Q: What does r2SCAN give for MnCoNiGa (space group F-43m)?
A: The calculated band gap is 0.00 eV.

Task: estimate the r2SCAN+rVV10 result for K3 La1 Sb2 (space group Ibam).
Answer: volume 44.0 Å³ per atom

Task: estimate the r2SCAN result for YTe (space group P63/mmc).
Answer: density 6.05 g/cm³, cohesive energy 4.73 eV/atom and states at Fermi level 0.62 per eV per atom

Q: What does r2SCAN give for Fe2 H3 Mn1 O10 Sn2 (space group Pmn21)?
A: The volume is 9.6 Å³ per atom.

Task: estimate the r2SCAN result for Fe1 Ge1 Ti1 (space group P-62m).
Answer: largest atomic moment 2.29 μB, magnetisation 0.00 T, size of the spin polarisation at Fermi level 0.0 % and lead of parallel spins over the best other order -92 meV per magnetic atom

Q: What does r2SCAN+U give for Co1 Fe1 Ni1 O4 (space group Imma)?
A: The formation energy is -1.40 eV per atom.

Q: What does r2SCAN give for Y1 Zn2 (space group P6/mmm)?
A: The density is 6.09 g/cm³, the cohesive energy is 2.80 eV/atom and the states at Fermi level is 0.55 per eV per atom.

Task: estimate the HSE06 result for Ag1 C3 N3 Rb1 (space group C222).
Answer: calculated band gap 3.04 eV

Q: What does LDA against the same mixture give for Ba2LaAl2NbO9 (space group P-3m1) (compare: mixture)?
A: The energy in LDA above the mixture of its competing phases is 9 meV per atom.

Task: estimate the DD-r2SCANH with spin-orbit coupling result for corundum-type Mg4Nb2O9.
Answer: calculated band gap 6.46 eV

Q: What does r2SCAN+U give for Co1 Cr4 Mg1 O8 (space group F-43m)?
A: The volume is 10.4 Å³ per atom.

Task: estimate the r2SCAN result for Ga1 Ni6 Tc1 (space group P4/mmm).
Answer: density 9.60 g/cm³, energy above competing phases 60 meV/atom, cohesive energy 4.73 eV/atom and states at Fermi level 0.72 per eV per atom

Q: What does r2SCAN give for AsCl5 (space group Pmmn)?
A: The volume is 30.0 Å³ per atom.

Task: estimate the r2SCAN result for cubic Sr2Si.
Answer: formation energy -0.46 eV per atom
As measured, Sr2Si (Pnma) has a formation enthalpy of -119.1 kJ/mol (powder, 298 K, Knudsen effusion mass spectrometry and weight loss).

Q: What does r2SCAN give for Ag5 Gd1 Mg4 (space group P4/m)?
A: The largest atomic moment is 7.40 μB, the magnetisation is 0.47 T, the size of the spin polarisation at Fermi level is 11 % and the lead of parallel spins over the best other order is 9 meV per magnetic atom.

Q: What does r2SCAN give for Cd1 Cl4 Na2 (space group I-42d)?
A: The magnetic moment is 0.00 μB per atom.

Q: What does r2SCAN give for Li1 O4 Sc1 Si1 (space group Pnma)?
A: The volume is 10.7 Å³ per atom.
As measured, it has a volume of 10.70 Å³/atom (diffraction).

Q: What does HSE06 give for ReAsBr (space group F-43m)?
A: The calculated least direct gap is 1.24 eV.

Task: estimate the PBE result for Dy1 Rh2 Si2 (space group I4/mmm).
Answer: formation energy -1.12 eV per atom

Q: What does r2SCANh give for Ba2 Bi1 La1 O6 (space group R-3)?
A: The volume is 16.9 Å³ per atom.

Q: What does r2SCAN give for Co2Be7Si2 (space group P3m1)?
A: The volume is 8.7 Å³ per atom.

Task: estimate the r2SCAN+rVV10 result for O4 Sc1 Tl5 (space group C2/m).
Answer: shear modulus 13 GPa and Young's modulus 33 GPa

Task: estimate the HSEsol result for Ge1 Rb2 S1 Te2 (space group C2/m).
Answer: volume 38.4 Å³ per atom

Task: estimate the r2SCAN result for Al16 Hf6 Rh7 (space group Fm-3m).
Answer: density 8.10 g/cm³, energy above competing phases -30 meV/atom, cohesive energy 5.47 eV/atom and states at Fermi level 0.55 per eV per atom

Q: What does r2SCAN+rVV10 give for As3 Na1 Zn4 (space group R-3m)?
A: The shear modulus is 31 GPa and the Young's modulus is 77 GPa.

Q: What does PBEsol give for Bi3ThO4F5 (space group P21/m) (compare: mixture)?
A: The band gap in PBEsol is 3.36 eV.

Q: What does r2SCAN give for Cu1 Li3 S2 (space group P3m1)?
A: The magnetic moment is 0.00 μB per atom.

Q: What does r2SCAN+rVV10 give for Gd2S3 (space group Pnma)?
A: The volume is 21.9 Å³ per atom.
As measured, it has a volume of 22.06 Å³/atom (293 K, diffraction).

Task: estimate the r2SCAN+U result for Fe2PoO5 (space group P4/mmm).
Answer: largest atomic moment 3.64 μB, magnetisation 0.00 T and lead of parallel spins over the best other order -295 meV per magnetic atom

Q: What does r2SCAN+U give for Ag1 F6 U1 (space group P42/m)?
A: The magnetic moment is 0.00 μB per atom.

Task: estimate the PBE result for L21 NdAu2In (spin polarisation off).
Answer: volume 22.8 Å³ per atom
Measurements on NdAu2In (Fm-3m) find a volume of 21.71 Å³/atom (diffraction).

Q: What does r2SCAN+rVV10 give for Ba1 La1 P1 S1 (space group P4/nmm)?
A: The volume is 30.0 Å³ per atom.